- Sr2TaO3N [Immm]: HSE06 calculated band gap 1.82 eV
- CuHg2AlS4 [I-4]: DD-RSH-CAM with spin-orbit coupling calculated band gap 1.84 eV
- Ga16Sn7OsO32 [Cm]: r2SCANh calculated band gap 1.57 eV
- TbSnO3Cl [C2/m]: HSE06 (remark: 4f levels left out) calculated band gap 4.97 eV
- NaAlPo2 [Ibam], no spin: r2SCAN+rVV10 calculated band gap 1.31 eV
- NaMgF3 (sodium magnesium fluoride) [Cmcm]: HSE06 calculated band gap 9.36 eV
- Tb2Ag2Zn15 [R-3m]: r2SCAN (remark: 4f levels left out) calculated band gap 0.00 eV
- Tb8Cu3Te16 [P1]: r2SCAN+rVV10 (remark: 4f levels left out) calculated band gap 0.00 eV
- Na2CuP [Cmcm]: HSE06 calculated band gap 1.32 eV
- KNd(SO4)2 [C2/m]: HSE06 (remark: 4f levels left out) calculated band gap 7.29 eV
- RuIr8 [I4/mmm]: r2SCAN calculated band gap 0.00 eV
- InGa7Sb8 [F-43m], start: HSE06: GW (G0W0 from HSE06) calculated band gap 0.70 eV
- SrMg3Ga2 [C2/m]: HSE06 calculated band gap 0.00 eV
- Cs3Bi2I6Br3 [P-3m1]: HSE06 calculated band gap 2.52 eV [expt.: band gap 2.05 eV]
- Zn2InGaO5 [P63/mmc]: DD-r2SCANH with spin-orbit coupling calculated band gap 4.03 eV [expt.: band gap 3.23 eV (powder, optical gap)]
- Bi7WSb24S48 [Cm]: HSE06 calculated band gap 0.91 eV